{"compound": "Ge₃Si₅", "space_group": "Cm, no. 8", "method": "GW (G0W0 from PBE)", "calculated smallest valence-to-conduction band gap at the same k-point [eV]": 1.289}
{"compound": "Ti2Nb3Mo3", "space_group": "Pmm2", "system": "-1.2% biaxial strain in the (010) plane", "method": "r²SCAN", "volume per atom [Å3/atom]": 16.5}
{"compound": "Pb3ZrTi2O9", "space_group": "Pmm2", "system": "+0.5% biaxial strain in the (001) plane", "method": "GGA-PBEsol", "remark": "doubtful", "me* [m₀]": 1.07}
{"compound": "BiSbSeTe₂", "system": "2D slab", "method": "HSE03", "remark": "doubtful", "E_vac − E_CBM [eV]": 4.47}
{"compound": "vacancy-ordered double perovskite Cs2TeCl6", "space_group": "Fm-3m", "system": "-1% biaxial strain in the (001) plane", "method": "CHGNet 0.3.0 (machine-learned potential)", "total energy per atom referenced to zero strain [meV/atom]": 0.234, "average in-plane stress (tensile positive) [GPa]": -0.111}
{"compound": "Zn8S3Se3Te2", "space_group": "P3m1", "method": "PBE+D3", "E_form [eV atom⁻¹]": -0.59}
{"compound": "L10 iron palladium", "space_group": "P4/mmm, no. 123", "method": "GGA-PBEsol", "mass per unit volume [g/cc]": 10.22, "average nearest-neighbor distance [Å]": 2.645, "unit-cell parameter a [Å]": 2.665, "cell parameter along the c axis [Å]": 3.712, "shortest interatomic distance involving Pd [Å]": 2.645, "expt.": "a = 2.73, c = 3.73 Å (L1_0, small primitive tetragonal cell)"}
{"compound": "hexagonal trisodium bismuthide", "space_group": "P6₃/mmc, no. 194", "method": "GGA-PBE", "volume per atom [Å3/atom]": 30.1}
{"compound": "GeNbCSn", "space_group": "Pmm2, no. 25", "method": "PET-OMat-S (machine-learned potential)", "remark": "doubtful: it relaxed to a cell whose proportions differ from the given one's by over 8%; without LO-TO splitting", "highest-frequency Γ mode without LO–TO splitting [1/cm]": 582}
{"compound": "lithium calcium hexafluoroaluminate (LiCaAlF₆)", "space_group": "P312, no. 149", "method": "GGA-PBEsol", "E_form [eV atom⁻¹]": -3.61}
{"compound": "copper (Cu)", "method": "GGA-PBE", "elastic constant C44 [GPa]": 77.27, "Poisson's ratio νH in the Hill approximation": 0.340, "vL (polycrystal) [km/s]": 4.844, "aggregate shear-wave velocity VS [km/s]": 2.384, "Debye temperature from elastic wave velocities [K]": 347.5, "expt.": "C44 = 75.4 GPa (at room temperature, by averaging published measurements, on single crystals), Poisson's ratio = 0.343 (annealed), longitudinal speed of sound = 4760 m/s (298 K, annealed), transverse speed of sound = 2310 m/s, or 2.31 km/s (fcc, polycrystal), Debye temperature = 315 K (3-layer polytype, calorimetric, Debye curve matched to heat capacity at half of 3R)"}
{"compound": "Pd2Ni2GeSi3", "space_group": "Pm", "method": "MACE-MPA-0 (machine-learned potential)", "volume per atom [Å3/atom]": 13.8}
{"compound": "Ag-In-Sn compound Ag₆InSn", "space_group": "P4/mmm, no. 123", "system": "+3% biaxial strain in the (001) plane, other dimensions held", "method": "LDA", "calculated band-gap energy [eV]": 0.00}
{"compound": "Ba2LuNbO6", "space_group": "P4/mmm", "system": "at 6 GPa", "method": "SevenNet-0 (machine-learned potential)", "volume per atom [Å3/atom]": 14.6}
{"compound": "KCeIrO4", "space_group": "I4mm", "method": "SevenNet-l3i5 (machine-learned potential)", "E_form [eV atom⁻¹]": -1.84}
{"compound": "strontium lead zirconium oxide Sr₂PbZrO₆", "space_group": "P4/mmm, no. 123", "method": "GGA-PBEsol", "calculated band-gap energy [eV]": 0.76}
{"compound": "MoSeTe", "system": "2D slab, +1.2% biaxial strain in its plane", "method": "GGA-PBEsol", "calculated smallest valence-to-conduction band gap at the same k-point [eV]": 1.294}
{"compound": "In-Ga-Bi compound InGaBi₂", "space_group": "P-4m2, no. 115", "method": "GGA-PBEsol", "volume per atom [Å3/atom]": 34.8}
{"compound": "InAl3As4", "space_group": "P-43m", "system": "+2.25% uniaxial strain along [001], other dimensions held", "method": "GFN1-xTB (tight binding)", "total energy per atom referenced to zero strain [meV/atom]": 2.896, "σ (uniaxial, tension positive) [GPa]": 1.788}
{"compound": "Ni4TiAl3", "space_group": "Im-3m", "system": "on the lattice of Ni4Al3Sn", "method": "LDA", "DOS near EF (about ±0.2 eV) [states/eV per atom]": 0.636, "maximum local spin moment [μB]": 0.000}
{"compound": "MnSe", "space_group": "R-3m", "system": "on the lattice of MnS", "method": "r²SCAN", "maximum local spin moment [μB]": 4.120}
{"compound": "GeYSbS₄", "space_group": "I-4m2, no. 119", "system": "at 1 GPa", "method": "GGA-PBEsol", "volumetric strain [%]": -1.423}
{"compound": "GeSiS₂Se₂", "space_group": "P1, no. 1", "system": "P1 order with 58% unlike pairs", "method": "rVV10", "remark": "doubtful: it includes the strain energy of another functional's geometry", "E_form [eV atom⁻¹]": -0.43}
{"compound": "boron arsenate (BAsO₄)", "space_group": "I-4, no. 82", "system": "on the lattice of BPO4", "method": "GGA-PBEsol", "remark": "without LO-TO splitting", "highest-frequency Γ mode without LO–TO splitting [1/cm]": 950}
{"compound": "CuPt-type InAlP₂", "method": "HSE06@PBE", "calculated band-gap energy [eV]": 2.09, "expt.": "In0.5Al0.5P (zincblende random alloy, F-43m): smallest direct gap = 2.6 eV (film, low-temperature optical absorption)"}
{"compound": "Mo-Fe-Ni compound MoFeNi₂", "space_group": "Pmmm, no. 47", "method": "GGA-PBEsol", "E_form [eV atom⁻¹]": 0.00}
{"compound": "Cd6SeTe5", "space_group": "P3m1", "method": "GGA-PBEsol", "harmonic mean of the directional hole effective masses [m₀]": 0.137}
{"compound": "Mn-Fe-Ni compound MnFeNi₆", "space_group": "P4/mmm, no. 123", "system": "+1.6% biaxial strain in the (001) plane", "method": "PET-OMat-S (machine-learned potential)", "total energy per atom referenced to zero strain [meV/atom]": 3.768, "average in-plane stress (tensile positive) [GPa]": 3.255}
{"compound": "calcium gold germanide Ca₂AuGe", "space_group": "Amm2, no. 38", "method": "GGA-PBE", "DOS near EF (about ±0.2 eV) [states/eV per atom]": 0.621, "Fermi-surface average of vF [10⁵ m/s]": 3.757}
{"compound": "Al-Cu compound AlCu", "space_group": "Pmmn, no. 59", "system": "+1.2% biaxial strain in the (010) plane", "method": "EAM (force field)", "remark": "doubtful: it relaxed to a cell whose proportions differ from the given one's by over 8%; without LO-TO splitting", "highest-frequency Γ mode without LO–TO splitting [1/cm]": 279}
{"compound": "H₂TaBiS₆", "space_group": "R3, no. 146", "method": "SevenNet-l3i5 (machine-learned potential)", "remark": "doubtful: it includes the strain energy of another functional's geometry", "E_form [eV atom⁻¹]": -0.04}
{"compound": "Cd5S4Te", "space_group": "I-4m2", "method": "PET-OMat-S (machine-learned potential)", "volume per atom [Å3/atom]": 28.0}